Calculations on YPtBi (F-43m) with DFT (PBE) (remark: without LO-TO splitting) yield a highest zone-center phonon of 154 cm-1.

Calculations on NbPO5 (P4/nmm) (+2.25% shear strain between [001] and [100]) with DFT (PBEsol) yield an electron effective mass of 1.52 m_e.

With DFT (PBEsol), we obtain for NaVS2 (C2/m) a volume of 17.0 Å³/atom. In the lab, NaVS2 (R3m) shows a volume of 16.98 Å³/atom (diffraction).

Calculations on anatase (titania) (-1% uniaxial strain parallel to [110]) with DFT (PBEsol) yield a volume of 11.3 Å³/atom. In the lab, unstrained TiO2 (I41/amd) shows a volume of 11.36 Å³/atom (diffraction).

With DFT (r2SCAN), we obtain for Sn2Cs2Cl3Br3 (Pmm2, orthorhombic) (under biaxial strain of -1.2% in the (001) plane) a calculated smallest direct gap of 0.966 eV. Measurements on unstrained CsSnCl1.5Br1.5 (alloy, Pm-3m) find a band gap of 2.26 eV (diffuse reflectance).

With DFT (LDA), we obtain for InGaO3 (R-3) (+1.12% shear strain between [1-100] and [11-20]) (remark: doubtful) a hole mass (harmonic mean over directions) of 1.651 m_e.

Calculations on Zn3Au (Pm-3m, cubic) with DFT (PBE) yield a lowest optical phonon at the zone centre (negative if imaginary) of 90.88 cm⁻¹.

Calculations on TiLaO2Se (P4/mmm, tetragonal) with DFT (r2SCAN) yield a volume of 16.3 Å³/atom.